{"compound": "Y2Fe2In", "space_group": "Cmmm, #65", "method": "hybrid DFT (HSE06)", "volume [Å³ per atom]": 20.7}
{"compound": "MgO (magnesia)", "method": "DFT (r2SCAN)", "volume [Å³ per atom]": 9.3, "measured": "volume 9.35 Å³/atom (300 K, diffraction)"}
{"compound": "Sc4FeCo", "space_group": "I422, #97", "method": "hybrid DFT (HSE06)", "volume [Å³ per atom]": 18.5}
{"compound": "Nb4PdIn", "space_group": "Cmmm, #65", "method": "DFT-PBEsol", "volume [Å³ per atom]": 17.3}
{"compound": "V2Ni3Pd3", "space_group": "Pmmn, #59", "system": "m/n superlattice, m = 2, n = 2", "method": "DFT (r2SCAN)", "volume [Å³ per atom]": 12.7}
{"compound": "TaNbRu2Co2Al2", "space_group": "P-4m2", "system": "2 + 2 superlattice", "method": "DFT (r2SCAN)", "volume [Å³ per atom]": 14.0}
{"compound": "CoIn2", "space_group": "P4/mmm, #123", "method": "SevenNet-0 (machine-learned potential)", "volume [Å³ per atom]": 19.7, "measured": "CoIn2 (Fddd): volume 18.46 Å³/atom (diffraction)"}
{"compound": "SnPbTe2", "space_group": "P-6m2, #187", "system": "m/n superlattice, m = 4, n = 4", "method": "DFT-PBEsol", "volume [Å³ per atom]": 32.8}
{"compound": "NiSi2 (nickel disilicide)", "space_group": "Fm-3m, #225", "method": "DFT-PBEsol", "volume [Å³ per atom]": 13.0, "measured": "volume 13.17 Å³/atom (diffraction)"}
{"compound": "CoPdMn2", "space_group": "R-3m, #166", "method": "DFT (r2SCAN)", "remark": "doubtful", "volume [Å³ per atom]": 14.0}
{"compound": "ordered Hf0.5Ti0.5Pd3", "space_group": "P4/mmm, #123", "system": "m/n superlattice, m = 1, n = 1", "method": "PET-OMat-S (machine-learned potential)", "volume [Å³ per atom]": 15.6}
{"compound": "CdAlPd2", "space_group": "Fm-3m", "method": "DFT-PBEsol", "volume [Å³ per atom]": 15.4}
{"compound": "Sn3Ge3S2Se2Te2", "space_group": "Pmm2", "system": "1 + 1 superlattice", "method": "SG4", "volume [Å³ per atom]": 24.6}
{"compound": "quaternary Heusler MnFeCoGa", "space_group": "F-43m", "system": "1 + 1 superlattice", "method": "optB88-vdW", "volume [Å³ per atom]": 11.5}
{"compound": "AgLaPdPtAl2", "space_group": "P2/m, #10", "system": "m/n superlattice, m = 1, n = 1", "method": "DFT-PBEsol", "volume [Å³ per atom]": 18.9}
{"compound": "Ba4SeSTe2", "space_group": "Pmm2", "method": "DFT (r2SCAN)", "volume [Å³ per atom]": 39.4}
{"compound": "TiSnS4", "space_group": "C2/m, #12", "method": "rev-vdW-DF2", "volume [Å³ per atom]": 21.0}
{"compound": "PdPtNi6", "space_group": "P-3m1", "system": "2 + 2 superlattice", "method": "DFT-PBEsol", "volume [Å³ per atom]": 11.6}
{"compound": "NbFeCo4", "space_group": "F-43m, #216", "method": "DFT-PBEsol", "volume [Å³ per atom]": 11.6}
{"compound": "NaLiPbGeBr3Cl3", "space_group": "R3, #146", "system": "m/n superlattice, m = 2, n = 2", "method": "GAM", "volume [Å³ per atom]": 32.0}
{"compound": "Ag2Au", "space_group": "P-3m1", "method": "DFT (LDA)", "volume [Å³ per atom]": 16.2}
{"compound": "NaSrZnBi", "space_group": "F-43m, #216", "method": "WC", "volume [Å³ per atom]": 28.7}
{"compound": "C15 LaOs2", "space_group": "Fd-3m", "method": "hybrid DFT (HSE06)", "volume [Å³ per atom]": 19.0, "measured": "volume 19.29 Å³/atom (diffraction)"}
{"compound": "TaNb2Ge2", "space_group": "P4/mbm, #127", "method": "DFT (r2SCAN)", "volume [Å³ per atom]": 16.6}
{"compound": "CdCN2 (cadmium cyanamide)", "space_group": "R-3m, #166", "method": "DFT (LDA)", "volume [Å³ per atom]": 12.6, "measured": "volume 13.10 Å³/atom (diffraction)"}
{"compound": "ordered Nb2Se1.5S1.5", "space_group": "Pm, #6", "system": "m/n superlattice, m = 1, n = 1", "method": "PET-MAD-S 1.6 (machine-learned potential)", "volume [Å³ per atom]": 19.6}
{"compound": "Pd5Ru", "space_group": "Cmmm, #65", "method": "GAM", "volume [Å³ per atom]": 15.6}
{"compound": "IrGaSi", "space_group": "P2/c, #13", "system": "m/n superlattice, m = 2, n = 2", "method": "DFT (r2SCAN)", "volume [Å³ per atom]": 15.4}
{"compound": "La2Rh2B2CN", "space_group": "P4mm, #99", "system": "m/n superlattice, m = 1, n = 1", "method": "DFT-PBEsol", "volume [Å³ per atom]": 14.1}
{"compound": "TaRuGe", "space_group": "Pnma", "method": "PET-OMAD-S (machine-learned potential)", "volume [Å³ per atom]": 15.1}
{"compound": "MnPd2Si", "space_group": "Cmcm", "method": "MACE-MPA-0 (machine-learned potential)", "remark": "doubtful: it relaxed to a cell whose proportions differ from the given one's by over 8%", "volume [Å³ per atom]": 14.7}
{"compound": "YNi", "space_group": "P63/mmc", "method": "SevenNet-0 (machine-learned potential)", "volume [Å³ per atom]": 21.1, "measured": "YNi (Pnma): volume 20.34 Å³/atom (diffraction)"}